DFT results

Compound; Symmetry; System; Functional; Remark; Volume [A^3/atom]; lab value
Hf2ReMn3; R-3m; -; r2SCAN meta-GGA; -; 15.3; -
AlO4W; No. 44; -; r2SCAN meta-GGA; -; 10.1; AlO4W (C2/m): volume = 9.78 Å³/atom (diffraction)
Ag4Au3In2; No. 12; -; vdW-DF3-opt2; -; 18.2; -
CdCu4Ti; No. 216; -; DFT (PBEsol); -; 13.3; -
Fe2Ni3Pt2; No. 65; -; EAM (force field); -; 11.8; -
SnSiC4N8; P-43m; -; r2SCAN meta-GGA; -; 24.2; -
AsBaCdF; No. 129; +0.75% uniaxial deformation along [001]; DFT (PBEsol); -; 22.8; -
γ-GaSe; -; +2.4% uniaxial deformation along [1-100]; DFT-LDA; -; 24.3; unstrained GaSe (P63/mmc): volume = 24.24 Å³/atom (diffraction)
Co3NiPd2Pt2; No. 119; -1.5% (100) biaxial strain; r2SCAN meta-GGA; -; 13.1; -
MnNi6Rh2; No. 12; -; r2SCAN meta-GGA; doubtful; 11.7; -
CoNi3; No. 129; -; r2SCAN meta-GGA; -; 10.6; -
As2GeZn; No. 39; -; DFT (PBEsol); -; 22.5; As2GeZn (I-42d): volume = 22.40 Å³/atom (diffraction)